Simulation summary

hexagonal Ca3N2 in P63/mmc, no. 194 / DFT (PBEsol) / average volume per atom 18.7 Å3/atom
triclinic BSeS in P-1, no. 2 / vdW-DF2 / average volume per atom 25.2 Å3/atom
monoclinic Ga7P2As3Sb2 in Cm, no. 8 / PET-MAD-S 1.6+D3(BJ) (machine-learned potential) / average volume per atom 23.3 Å3/atom
rhombohedral Ni3Cu4 in R3m, no. 160 / PET-OMat-S (machine-learned potential) / average volume per atom 11.3 Å3/atom
orthorhombic Cd2Mg3S3Se2 in Imm2, no. 44, +0.8% equibiaxial strain in (010) / DFT (PBEsol) / average volume per atom 24.9 Å3/atom
orthorhombic Hf7NbC2N2 in Pmm2, no. 25 / DFT (PBEsol) / average volume per atom 15.2 Å3/atom
orthorhombic PbCd3SeTe3 in Pmm2, no. 25 / HSE06 hybrid DFT / average volume per atom 36.5 Å3/atom
tetragonal FrRb2TaTe4 in I-42m, no. 121 / r2SCAN meta-GGA / average volume per atom 46.4 Å3/atom
orthorhombic CO2 in Pbcn, no. 60, P = 8 GPa / PET-OMAD-S+D3(BJ) (machine-learned potential) / average volume per atom 10.3 Å3/atom; vs measured: CO2 (Pa-3) at ambient pressure: volume = 14.82 Å³/atom (150 K, diffraction)
trigonal Co6N in P-31m, no. 162 / MACE-MPA-0 (machine-learned potential) / average volume per atom 10.1 Å3/atom
LaScAl2O6 in P4/mmm / r2SCAN+rVV10 / average volume per atom 10.1 Å3/atom
rhombohedral Ga5N2PSb2 in R3m, no. 160 / BEEF-vdW / average volume per atom 20.7 Å3/atom
trigonal Sr5PbSe6 in P-31m, no. 162 / HSE06 hybrid DFT / average volume per atom 31.0 Å3/atom
monoclinic Pb2SiGe2 in Cm, no. 8, uniaxial strain ∥ [100]: +1% / PET-MAD-S 1.6 (machine-learned potential) / average volume per atom 29.0 Å3/atom
MgGa2Te4 in P-42m / PET-MAD-S 1.6 (machine-learned potential) / average volume per atom 32.5 Å3/atom
Cd4MnSe4Te in I-4 / HSE06 hybrid DFT / average volume per atom 29.5 Å3/atom